## CaC2-type lanthanum carbide
HSE results
formation energy: -0.21 eV/atom
measured: formation enthalpy = -17 kcal/mol (298 K)

## sylvanite (AgAuTe₄)
vdW-DF3-opt2 results
formation energy: -0.06 eV/atom

## alpha-alane (aluminum trihydride)
AM05 results
formation energy: 0.05 eV/atom
measured: formation enthalpy = -2.75 kcal/mol, or -0.0298 eV/atom (hexagonal, 298 K)

## B2 AuY
vdW-DF2 results
formation energy: -0.97 eV/atom

## Heusler AlNi₂Zr
r2SCAN+D3 results
formation energy: -0.62 eV/atom

## Mn2O3 in Pbca
optB88-vdW results
formation energy: -1.89 eV/atom
measured: formation enthalpy = -958 kJ/mol (orthorhombic)

## cubic GaSe₈V₄
revTPSS results
formation energy: -0.78 eV/atom

## Ti2Ga in P63/mmc
revPBE+D3 results
formation energy: -0.46 eV/atom
measured: formation enthalpy = -117 kJ/mol (powder, 298 K, direct synthesis calorimetry)

## V2CAs in P63/mmc
revTPSS results
formation energy: -0.64 eV/atom

## tetragonal O₅S₂Sm₂Ti₂ in I4/mmm, No. 139
GGA-PBEsol results
formation energy: -2.98 eV/atom

## tetragonal Ge₃V₅ in I4/mcm, No. 140
GGA-PBE results
formation energy: -0.37 eV/atom
measured: formation enthalpy = -331.8 kJ/mol (tetragonal, 298 K)

## hexagonal Ge₃Lu₅ in P6₃/mcm, No. 193
BEEF-vdW, with its ensemble's spread results
formation energy: -0.74 eV/atom
measured: formation enthalpy = -745 kJ/mol, or -0.965 eV per atom (give or take 0.023, at 298 K)

## BaMnF4 in Cmc21
revTPSS results
formation energy: -3.09 eV/atom

## CrB-type yttrium monosilicide in Cmcm, No. 63
r2SCANh results
formation energy: -0.91 eV/atom
measured: formation enthalpy = -135 kJ/mol (298 K)

## hexagonal Cs₂O₁₂TeW₃ in P6₃, No. 173
HSE06, corrected for spin-orbit coupling results
formation energy: -1.99 eV/atom

## orthorhombic ZnSeO₃ (zinc selenite) in Pbca, No. 61
GGA-PBE results
formation energy: -1.07 eV/atom
measured: ZnSeO3 (β): formation enthalpy = -652.7 kJ/mol (single crystal, 298.15 K, solution calorimetry)

## rhodochrosite (manganous carbonate)
HSEsol results
formation energy: -1.81 eV/atom
measured: formation enthalpy = -894.1 kJ/mol (hexagonal)

## monoclinic AuITe in P2₁/c, No. 14
r²SCAN results
formation energy: -0.16 eV/atom

## double perovskite tricalcium tungstate
revPBE+D3 results
formation energy: -2.83 eV/atom
measured: formation enthalpy = -2930.5 kJ/mol (298 K)

## C15 Fe₂Lu in Fd-3m, No. 227
BEEF-vdW results
formation energy: -0.14 eV/atom

## Sc2Co in I4/mcm
r2SCAN+D4 results
formation energy: -0.13 eV/atom
measured: formation enthalpy = -80.09 kJ/mol (powder, direct synthesis calorimetry)

## hexagonal GePd₂ in P-62m, No. 189
MACE-MPA-0 (a learned potential that was trained on PBE), at its own relaxed structure and not DFT's results
formation energy: -0.54 eV/atom

## tetragonal AgLaSb₂ in P4/nmm, No. 129
optB86b-vdW results
formation energy: -0.76 eV/atom

## orthorhombic AgIO₃ (silver(I) iodate) in Pca2₁, No. 29
LAK results
formation energy: -0.47 eV/atom
measured: formation enthalpy = -171.1 kJ/mol (298 K)

## β-NaFeO2-type lithium gallium disulfide
vdW-DF3-opt2 results
formation energy: -1.08 eV/atom

## U3Si in I4/mcm
r2SCAN+D3 results
formation energy: -0.25 eV/atom
measured: formation enthalpy = -105 kJ/mol, or -0.271 eV per atom (at 298 K, by calorimetry)

## hexagonal BPt₂ in P6₃/mmc, No. 194
r2SCAN+D4 results
formation energy: -0.20 eV/atom

## cubic Nd₂Zr₂O₇ (neodymium zirconium oxide) in Fd-3m, No. 227
r2SCANh results
formation energy: -3.79 eV/atom
measured: formation enthalpy = -967.24 kcal/mol (298 K)

## hexagonal Na₂O₂ (disodium peroxide) in P-62m, No. 189
PET-OMat (a learned potential that was trained on PBE), at its own relaxed structure and not DFT's results
formation energy: -1.08 eV/atom
measured: formation enthalpy = -510.9 kJ/mol (298 K)

## orthorhombic Cs₂Sb in Pnma, No. 62
GGA-PBEsol results
remark: it relaxed far from the starting structure
formation energy: -0.45 eV/atom

## β-BiKSe₂
revTPSS results
formation energy: -0.85 eV/atom

## cubic Fe₂GeO₄ (iron(II) orthogermanate) in Fd-3m, No. 227
vdW-DF-cx results
formation energy: -1.34 eV/atom